DFT results

When La2FeCoO6 (space group R-3) is calculated with DFT (LDA), the max. atomic spin moment ms is 3.346 Bohr magnetons. We ran DFT-HSE06 on NbMoTi2O8 (space group C222) and found that its max. atomic spin moment ms is 2.427 Bohr magnetons. We ran rev-vdW-DF2 on FeS6F2 (space group P-1) (spins alternating (100) planes) and found that its max. atomic spin moment ms is 3.480 Bohr magnetons and its energy difference E − E(FM start) is -19.53 meV per Fe atom. We ran PBE+U on Eu6Ag16C (space group Im-3m) and found that its max. atomic spin moment ms is 6.740 Bohr magnetons. We ran LDA+U on triclinic CuS₂O₇ (space group P1̄, #2) and found that its max. atomic spin moment ms is 0.712 Bohr magnetons. We ran DFT-HSE06 on monoclinic calcium cobalt zinc oxide (Ca₂CoZnO₆) (space group C2/m, #12) and found that its max. atomic spin moment ms is 2.326 Bohr magnetons. When orthorhombic GdAuOS (space group Cmme, #67) is calculated with DFT-PBEsol, the max. atomic spin moment ms is 6.774 Bohr magnetons. When monoclinic rubidium chromium fluoride (RbCrF₃) (space group C2/m, #12) is calculated with DFT-r2SCAN, the max. atomic spin moment ms is 3.751 Bohr magnetons. When CuMnCl3I (space group P1) is calculated with DFT-r2SCAN, the max. atomic spin moment ms is 3.970 Bohr magnetons. When orthorhombic CrAs₂ (chromium diarsenide) (space group Pnnm, #58) (magnetic moments in a 90° spiral) is calculated with DFT-HSE06, the max. atomic spin moment ms is 2.181 Bohr magnetons. We ran vdW-DF2 on triclinic Fe₄As₅O₁₃ (space group P1̄, #2) (remark: not the ground state) and found that its max. atomic spin moment ms is 3.952 Bohr magnetons. We ran HSE03 on tetragonal Mg₆FeS₆O₂ (space group I4/mmm, #139) and found that its max. atomic spin moment ms is 2.250 Bohr magnetons. When CoPt4 (space group R-3m) (spins parallel) is calculated with SOGGA, the max. atomic spin moment ms is 1.949 Bohr magnetons. We ran HSE12s on Co2CrGaO6 (space group R3) and found that its max. atomic spin moment ms is 2.864 Bohr magnetons and its median optical transition energy is 5.946 eV. When trigonal RbCrS₂O₈ (space group P3̄, #147) (shear strain of +1.2% between the [0001] and [11̄00] directions) is calculated with DFT-HSE06, the max. atomic spin moment ms is 2.850 Bohr magnetons, the strain energy is 0.127 meV/atom and the shearing stress (τ) is 0.240 GPa. When NaCrTe2 (space group R-3m) is calculated with DFT-HSE06, the max. atomic spin moment ms is 3.439 Bohr magnetons. When cubic intermetallic SrMnIn₃ (space group Pm3̄m, #221) (uniaxially strained by +2% along [001], zero transverse strain) is calculated with HLE16, the max. atomic spin moment ms is 3.748 Bohr magnetons. When monoclinic H₄FeO₂Br₂ (space group C2/m, #12) (parallel spins) is calculated with DFT-r2SCAN, the max. atomic spin moment ms is 3.627 Bohr magnetons. When rhombohedral LaFeO₃ (lanthanum orthoferrite) (space group R3̄c, #167) (parallel spins) is calculated with DFT-HSE06, the max. atomic spin moment ms is 3.986 Bohr magnetons. Experiment gives LaFeO3 (Pnma) an ordered moment of 4 μB (for Fe, 290 K, neutron powder diffraction). When tetragonal magnesium vanadium oxide (Mg₄VO₅) (space group I4/m, #87) (uud state) is calculated with DFT-HSE06, the max. atomic spin moment ms is 2.624 Bohr magnetons and the total energy difference ΔE relative to the FM-initialised state is -28.67 meV per V atom. When trigonal intermetallic Co₅Pd₄Ni (space group P3m1, #156) ([11̄00] axis strained uniaxially by +1%) is calculated with DFT-PBEsol, the max. atomic spin moment ms is 1.916 Bohr magnetons and the stress along the uniaxial loading direction (positive for tension) is 2.474 GPa. When trirutile copper(II) tantalate is calculated with DFT-PBEsol, the max. atomic spin moment ms is 0.615 Bohr magnetons. When tetragonal barium chromium sulfide (BaCrS₂) (space group P4/nmm, #129) (↑↑↓↓) is calculated with WC, the max. atomic spin moment ms is 3.479 Bohr magnetons and the energy relative to the ferromagnetically initialized state is 49.23 meV per Cr atom. When monoclinic Cs₂PuO₂Cl₄ (cesium plutonyl chloride) (space group C2/m, #12) is calculated with PBEsol+SOC, the max. atomic spin moment ms is 1.880 Bohr magnetons and the maximum absolute site-resolved orbital moment m_orb is 1.839 Bohr magnetons. When monoclinic rubidium chromium telluride (RbCrTe₂) (space group C2/c, #15) is calculated with TASK, the max. atomic spin moment ms is 3.473 Bohr magnetons. We ran HLE16 on trigonal cesium indium vanadium chloride (CsInVCl₆) (space group P312, #149) (↑↑↓↓) and found that its max. atomic spin moment ms is 2.881 Bohr magnetons. We ran MGGAC on monoclinic TlCrIO₆ (space group C2, #5) (uud state) and found that its max. atomic spin moment ms is 2.050 Bohr magnetons. We ran WC on TlCoCl3 (space group P63/mmc) (spins parallel) and found that its max. atomic spin moment ms is 2.421 Bohr magnetons. We ran DFT-r2SCAN on orthorhombic copper cobalt iodide (Cu₂CoI₄) (space group Fmm2, #42) (+0.75% (001) biaxial strain) and found that its max. atomic spin moment ms is 2.397 Bohr magnetons, its median optical transition energy is 5.356 eV, its strain energy is 0.304 meV/atom and its average in-plane normal stress (+ tensile, − compressive) is 0.219 GPa. When hexagonal lanthanum scandium iron oxide (La₂ScFeO₆) (space group P6̄m2, #187) is calculated with DFT-PBEsol, the max. atomic spin moment ms is 3.905 Bohr magnetons. When cubic intermetallic CrGa (space group Fd3̄m, #227) is calculated with r2SCAN+rVV10, the max. atomic spin moment ms is 3.256 Bohr magnetons. We ran DFT-r2SCAN on rhombohedral CdFeC₂O₆ (space group R3̄, #148) and found that its max. atomic spin moment ms is 3.592 Bohr magnetons.